Calculated properties

[DFT (r2SCAN)] F9 Ir2 [No. 1]: volume = 13.7 Å³/atom
[PBE+U] LaVO3 [R-3m]: volume = 12.2 Å³/atom; vs expt.: LaVO3 (Pnma): volume = 12.08 Å³/atom (diffraction)
[hybrid DFT (HSE06)] Th2N2Te [I4/mmm]: volume = 21.9 Å³/atom; vs expt.: volume = 21.81 Å³/atom (diffraction)
[DFT (PBE)] Ag1 In1 S2 [No. 84]: volume = 36.9 Å³/atom; vs expt.: Ag1 In1 S2 (R-3m): volume = 19.76 Å³/atom (diffraction)